MACE-MPA-0 (machine-learned potential) run on monoclinic SnPbHgO2Cl2 [Cm] finished: volume = 22.8 Å3/atom
r²SCAN+SOC run on rhombohedral BaPdCdGa [R3m] finished: volume = 26.5 Å3/atom
DFT (r2SCAN) run on rhombohedral Ga3ScO6 [R-3] finished: volume = 10.5 Å3/atom
DFT (PBEsol) run on orthorhombic In2GaAl2Sb5 [Imm2] finished: volume = 31.1 Å3/atom
DFT (r2SCAN) run on monoclinic Li2In2Se3Te [C2] finished: volume = 28.0 Å3/atom
DFT (LDA) run on tetragonal Ba2SH2 [I4/mmm] finished: volume = 21.1 Å3/atom
DFT (LDA) run on tetragonal YZr2Rh [P4mm] finished: volume = 20.7 Å3/atom
HSE12 run on VRh3 [Pm-3m] finished: volume = 13.1 Å3/atom [experimental value: volume 13.66 Å³/atom (diffraction)]
DFT (LDA) run on monoclinic PbCdSTe [Cm] finished: volume = 25.6 Å3/atom
DFT (r2SCAN) run on rhombohedral Li3MoO3F3 [R3] finished: volume = 10.2 Å3/atom
DFT (r2SCAN) run on γ-Nb4N3 finished: volume = 11.9 Å3/atom
r²SCAN+D4 run on orthorhombic Ag6BiSb [Pmm2] finished: volume = 19.7 Å3/atom
MS-PBEl run on trigonal Sc2C [P-3m1] finished: volume = 18.5 Å3/atom
hybrid DFT (HSE06) run on tetragonal Mg3BN3 [P4/mmm], under biaxial strain of -1.5% in the (001) plane finished: volume = 10.4 Å3/atom [experimental value: unstrained Mg3BN3 (P63/mmc): volume 12.46 Å³/atom (diffraction)]
SevenNet-0 (machine-learned potential) run on orthorhombic ordered Zr0.5Hf0.5N [Pmma] finished: volume = 12.0 Å3/atom
r²SCANh+SOC run on Cd4PbTe5 [R3m] finished: volume = 37.3 Å3/atom